First-principles data

Formula; Symmetry; Case; experiment; Functional; Remark; Result
SnGe2S4Te2; Cm; -; -; HSE06; -; density of states within about 0.2 eV of the Fermi level 0.143 states/eV per atom
LaPd; P63/mmc; -; -; MACE-MPA-0 (machine-learned potential); -; volume 28 Å³ per atom
ordered AlP0.5As0.5; R3m; -0.8% equibiaxial strain in (10-10); -; PET-OMAD-S (machine-learned potential); -; "energy relative to the unstrained cell 1.339 meV/atom; mean in-plane stress, positive in tension -1.206 GPa"
ordered Cd0.2Hg0.8Se0.6S0.2Te0.2; C2221; -2% equibiaxial strain in (010); -; HSE06; -; volume 29 Å³ per atom
CoTi2S4; C2/m; P = 6 GPa; -; PET-OMat-S (machine-learned potential); -; volume 15 Å³ per atom
GaVSe4; P1; -; -; PET-OMat-S (machine-learned potential); -; volume 22 Å³ per atom
CoAg3Ti3Al; C222; -; -; OFR2; doubtful; "density of states within about 0.2 eV of the Fermi level 0.731 states/eV per atom; spin polarisation near the Fermi level 17.86 %; largest spin moment on one atom 0.860 μB"
CuMn2InTe4; I-42m; -; -; LDA; doubtful: it includes the strain energy of another functional's geometry; energy of formation -0.1 eV per atom
CuInSn; R-3m; -; -; PET-OMat-S (machine-learned potential); without LO-TO splitting; top optical phonon 168 cm⁻¹
IrBO3; R-3c; -; -; r²SCAN; -; "onset of strong absorption (10 per μm) 2.283 eV; reflectance at 589 nm 24.74 %; refractive index at 589 nm 2.973; extinction coefficient at 589 nm 0.131; refractive index at 193 nm 2.818"
rock salt gallium monotelluride; Fm-3m; -; GaTe (C2/m): bulk modulus = 30 GPa (lattice constants under pressure); LDA; -; bulk modulus 61 GPa
Fe4Pt5Ni; P4/mmm; P = 6 GPa; -; r²SCAN; -; volume 13 Å³ per atom